Calculated properties

compound, space group, system, method, result, experiment
tetragonal Ag6GeO4(SO4), "I4_1/amd, tetragonal", -, r²SCAN, volume 13.9 Å³ per atom, volume = 14.42 Å³/atom (diffraction)
orthorhombic W13Mo3, "Amm2, orthorhombic", -, r²SCAN, E_ads(F) from r2SCAN -1.329 eV, -
orthorhombic ZrGa2, "Cmmm, orthorhombic", -, r²SCAN, volume 17.7 Å³ per atom, volume = 17.69 Å³/atom (diffraction)
Mo3Fe3C, Fd-3m, (100) surface, r²SCAN, γ_surf 3.13 J/m2, -